Simulation summary

BaBi (#194) by HSE06 => computed energy gap 0.00 eV
Mg<sub>4</sub>Au<sub>3</sub>Al (#166) by HSE06 => computed energy gap 0.00 eV
ZnTa<sub>2</sub>O<sub>6</sub> (#136), (100) in-plane biaxial strain of +1.5%, no out-of-plane cell relaxation by B3PW91 => computed energy gap 4.59 eV [experiment: unstrained ZnTa2O6 (Pbcn): band gap = 4.36 eV]
trigonal CeCs2I6 (P-3m1, #164) by PBEsol => formation energy from the elements -1.56 eV per atom
Hg<sub>3</sub>Zn<sub>3</sub>Se<sub>4</sub>Te<sub>2</sub> (#8), biaxial ε<sub>∥</sub> = -1.6%, (100) plane by SG4 => strain energy 3.093 meV per atom, ⟨σ<sub>∥</sub>⟩ (tension positive) -1.091 GPa
SrMnIn3 (Pm-3m), +1% uniaxial strain along [001] by PBEsol+DMFT => largest long-lived d-shell local moment in the paramagnetic state 3.170 μB, largest instantaneous d-shell magnetic moment 3.432 μB
ZrV<sub>2</sub>C (#63), biaxial ε<sub>∥</sub> = +2.4%, (010) plane by r2SCAN => a-axis lattice constant 3.252 angstrom, lattice constant b 9.094 angstrom, lattice parameter c 7.173 angstrom, density 6.423 g/cc, average nearest-neighbor distance 2.313 angstrom, minimum first-shell distance around C 2.232 angstrom
YSc<sub>2</sub>SnC (#123) by MACE-MPA-0 (machine-learned potential) => single-crystal elastic constant C44 62.42 GPa, Poisson's ratio (Voigt–Reuss–Hill average) 0.200, polycrystalline longitudinal sound velocity 5.984 km/s, polycrystalline shear wave velocity 3.663 km/s, Θ<sub>D</sub> (elastic) 441.8 K
CuPt-ordered GaP<sub>0.5</sub>As<sub>0.5</sub>, at a pressure of 0.5 GPa by r2SCAN (remark: without LO-TO splitting) => highest phonon wavenumber at q = 0 (without LO–TO splitting) 360 cm^-1
MgZrIrRh (#111) by HSEsol+SOC => electronic density of states near the Fermi level (within about 0.4 eV) 0.224 states/eV per atom
Nd2MnIr4As3 (P-4m2) by MACE-MPA-0 (machine-learned potential) => mean atomic volume 18.3 Å^3/atom
KRhF<sub>6</sub> (#148), biaxial ε<sub>∥</sub> = +2%, (10-10) plane by PBEsol => computed energy gap 0.00 eV
InGaP2 (P3m1), -4.5% biaxial strain in the (0001) plane by PET-OMAD-S (machine-learned potential) => strain energy 46.01 meV per atom, ⟨σ<sub>∥</sub>⟩ (tension positive) -7.622 GPa
Cr2TiTa2C5 (R3m) by PBEsol => mean atomic volume 9.8 Å^3/atom
Sr<sub>2</sub>UCdO<sub>6</sub> (#225) by HSE06 => mean atomic volume 15.5 Å^3/atom
TmIn3 (Pm-3m) by HISS => computed energy gap 0.00 eV [experiment: band gap = 0 eV (metallic, no gap)]
Ag<sub>2</sub>CuIn<sub>9</sub> (#12) by MS-B86bl (remark: doubtful: it includes the strain energy of another functional's geometry) => formation energy from the elements 0.08 eV per atom
ScPtNiCu (#47) by rMS-RPBEl => electronic density of states near the Fermi level (within about 0.2 eV) 0.234 states/eV per atom, mean magnitude of the group velocity on the Fermi surface 4.050 10⁵ m/s
4H-ZnS by HSE06@PBE => computed energy gap 3.44 eV [experiment: band gap = 3.85 eV (4H)]
full-Heusler MnCo<sub>2</sub>Ge, biaxial ε<sub>∥</sub> = -1.5%, (001) plane by PBEsol+DMFT => largest long-lived d-shell local moment in the paramagnetic state 3.328 μB, largest instantaneous d-shell magnetic moment 3.522 μB
CdSnMg<sub>2</sub>Te<sub>4</sub> (#82) by PBEsol => mean atomic volume 36.3 Å^3/atom
ZrTi<sub>2</sub>GeO<sub>8</sub> (#8), at a pressure of 2.5 GPa by PET-OMat-S (machine-learned potential) => mean atomic volume 12.1 Å^3/atom
K<sub>2</sub>Sb<sub>2</sub>SSe<sub>3</sub> (#1), at a pressure of 8 GPa by PBEsol (remark: doubtful: the gap is so narrow that the bands may be inverted) => conduction-band effective mass 0.30 m_e
ZnSc<sub>2</sub>O (#166) by r2SCAN+rVV10 => mean atomic volume 15.1 Å^3/atom